DFT results

Cd2SeTe in R3m
functional: GLLB-SC
calculated band gap: 0.8 eV

cubic SrCl2, +2% biaxial strain in the (001) plane, other dimensions held
functional: DFT-PBE
orientationally averaged effective hole mass (harmonic average): 1.130 m_0
E(ε) − E(0): 5.795 meV per atom
average in-plane stress (tensile positive): 1.526 GPa

ScGe2SbS5 in P3m1, no. 156
functional: rVV10
lowest q = 0 optical phonon frequency ν_opt (minus sign if imaginary): -41.66 cm-1

TaAs in I41md, no. 109
functional: rev-vdW-DF2
remark: without LO-TO splitting
highest optical phonon frequency at Γ: 252 cm-1
lab value: highest zone-centre phonon = 261 cm⁻¹ (at room temperature, by polarised Raman scattering, on a single crystal)

ordered Ge0.1875Si0.8125 in Cm, no. 8
functional: GFN1-xTB (tight binding)
V/N: 22 Å³ per atom

SrTi2HfO6 in R32, at 6 GPa
functional: optB88-vdW
near-Fermi-level density of states (DOS, window half-width ≈ 0.2 eV): 0.442 states/eV per atom
spin polarisation in the vicinity of the Fermi level: 37.01 %
largest atomic spin magnetic moment: 0.538 Bohr magnetons

LiTaO3 in P4/mbm, no. 127
functional: DFT-PBE
unit-cell parameter a: 5.424 Å
cell parameter along the c axis: 3.944 Å
calculated density: 6.750 g/cm³
mean nearest-neighbor separation: 2.067 Å
lab value: LiTaO3 (trigonal, R3c): density = 7.45 g/cm³ (single crystal, 298 K)

WGeSi2O8 in Pm, no. 6
functional: PET-OMAD-S (machine-learned potential)
V/N: 9 Å³ per atom